ordered Hf₀.₅Zr₀.₅SeTe (space group Pm, No. 6) by PBE -> density of states within about 0.2 eV of the Fermi level 0.212 states/eV per atom
Pb10ZnCdTe12 (space group C2/m) by r²SCAN -> density 7.812 g/cm³, mean distance to the nearest neighbour 3.108 Å, lattice constant a 15.13 Å, lattice constant b 13.63 Å, lattice constant c 7.903 Å, β of the conventional cell 99.53 °
zinc-blende GaSb (space group F4̄3m, No. 216), (110) facet, 4.4 Å film by HSE06 -> electron affinity 3.65 eV; vs experimental value: electron affinity = 4.06 eV (single crystal, (110) face, photoelectric threshold minus gap)
Na₄MgTe₂BrCl (space group I4mm, No. 107) by LDA -> mean electron mass 0.36 m_e
Na₂RuO₃ (space group C2/m, No. 12) by PBE -> energy of formation -1.34 eV/atom
ordered SnSe₀.₂₅S₁.₇₅, two-dimensional structure by LDA -> mean in-plane Young's modulus of the sheet 71.30 N/m
ordered Mg₀.₂₅Cd₀.₅Zn₀.₂₅Te (space group P1, No. 1), neutral cadmium-on-magnesium antisite defect (Cd_Mg), 32-atom cell, from the pure elements by PBE -> defect formation energy 0.81 eV
chalcopyrite CdSnAs₂ (space group I4̄2d, No. 122), (110) facet, 6.5 Å film by r²SCAN -> mean distance to the nearest neighbour 2.598 Å, distance between the film's outermost nuclei 5.051 Å, shortest distance between two atoms 2.524 Å
Li₂ZnSnSe₄ (space group I4̄, No. 82), cadmium dopant on a zinc site (Cd_Zn), 1 in 4 by HSE06@PBE -> theoretical widest gap near the Fermi level 2.279 eV, theoretical gap between filled and empty levels 2.279 eV; vs experimental value: undoped Li2ZnSnSe4 (Pc): band gap = 2.0 eV (powder, diffuse reflectance)
Co₂NiSi₆ (space group P3̄m1, No. 164), (112̄0) facet, 5.7 Å film by PBE -> density of states within about 0.2 eV of the Fermi level 0.539 states/eV per atom
YAlO3 (space group R-3c), (11-20) surface, 7.9 Å film by PBEsol -> surface energy 1.43 J/m2
FeOCl (space group Pmmn, No. 59), two-dimensional structure, 2 layers by LDA -> work function 6.57 eV
Ta₂O₅ (space group Cmmm, No. 65) by PBEsol (remark: doubtful: it includes the strain energy of another functional's geometry) -> energy of formation -2.90 eV/atom; vs experimental value: Ta2O5 (phase not stated): formation enthalpy = -2027 kJ/mol, or -3.0014 eV/atom
NbSeSBr₂ (space group C2/m, No. 12) by r²SCAN+D3(BJ) -> mean spacing of the layers 6.443 Å
rock-salt MgO by mBJ -> theoretical widest gap near the Fermi level 6.894 eV, theoretical gap between filled and empty levels 6.894 eV; vs experimental value: band gap = 7.8 eV (direct)
NbMo2CN2 (space group P-6m2) by PBE -> density of states within about 0.4 eV of the Fermi level 0.269 states/eV per atom
Au₂Cu₅ (space group C2/m, No. 12), (100) facet, 8.7 Å film by EAM (force field) -> surface energy 1.69 J/m2
Pb2STe (space group R-3m) by PBE0@PBE -> theoretical widest gap near the Fermi level 1.628 eV, theoretical gap between filled and empty levels 1.628 eV
CaTiO₂Te (space group P3m1, No. 156) by PBE -> density of states within about 0.2 eV of the Fermi level 0.244 states/eV per atom
SnMoS₂Se₂ (space group Cm, No. 8) by r²SCAN -> density of states within about 0.2 eV of the Fermi level 0.335 states/eV per atom
ordered GaSe₀.₂₅S₀.₇₅ (space group P3m1, No. 156), iodine dopant on a selenium site (I_Se), under -2.4% of biaxial strain in the (0001) plane, 1 in 4 by r²SCAN+D3(BJ) -> theoretical widest gap near the Fermi level 1.612 eV, theoretical gap between filled and empty levels 0.000 eV
ScCd₃ (space group P6₃/mmc, No. 194), (0001) facet, 4.9 Å film by SevenNet-0 (machine-learned potential) -> surface energy 0.69 J/m2
Tl₂ZnGeSe₄ (space group I4̄2m, No. 121) by PET-OMAD-S (machine-learned potential) -> volume 25.2 Å³/atom
Ge2PBr (space group Pmn21), sheet, 2 layers by rev-vdW-DF2 -> electron affinity 4.51 eV
AlB2-type YB2 (space group P6/mmm), (11-20) surface, 11.5 Å film by r²SCAN+rVV10 (remark: doubtful: it includes the strain energy of another functional's geometry) -> surface energy 2.31 J/m2
ordered Hf₀.₅Zr₀.₅S₁.₅Se₀.₅ (space group Cm, No. 8) by LDA (remark: doubtful) -> mean electron mass 0.52 m_e
CoAl₂ (space group P3̄m1, No. 164), neutral vacancy on the cobalt sublattice (V_Co), 27-atom cell, Al-rich by rSCAN (remark: doubtful: it includes the strain energy of another functional's geometry) -> defect formation energy 1.05 eV
CdSiSeTe₂ (space group R3m, No. 160) by LDA -> density of states within about 0.2 eV of the Fermi level 0.370 states/eV per atom
orthorhombic Co₂Si by PBE -> volume 10.6 Å³/atom; vs experimental value: volume = 10.89 Å³/atom (diffraction)
Sc₂Pd₃Al₃ (space group P4̄m2, No. 115), neutral aluminum-on-scandium antisite defect (Al_Sc) (next to 4 Al and 8 Pd), 32-atom cell by r²SCAN -> density of states within about 0.4 eV of the Fermi level 0.611 states/eV per atom
Rh2O3(II)-type In₂O₃, (100) facet, 15.9 Å film by HSE06@PBE -> theoretical band gap 2.24 eV; vs experimental value: bulk In2O3 (Ia-3): band gap = 2.8 eV (indirect)
Sc₆InGaAl₄N₁₂ (space group P1̄, No. 2) by PBEsol -> energy of formation -1.42 eV/atom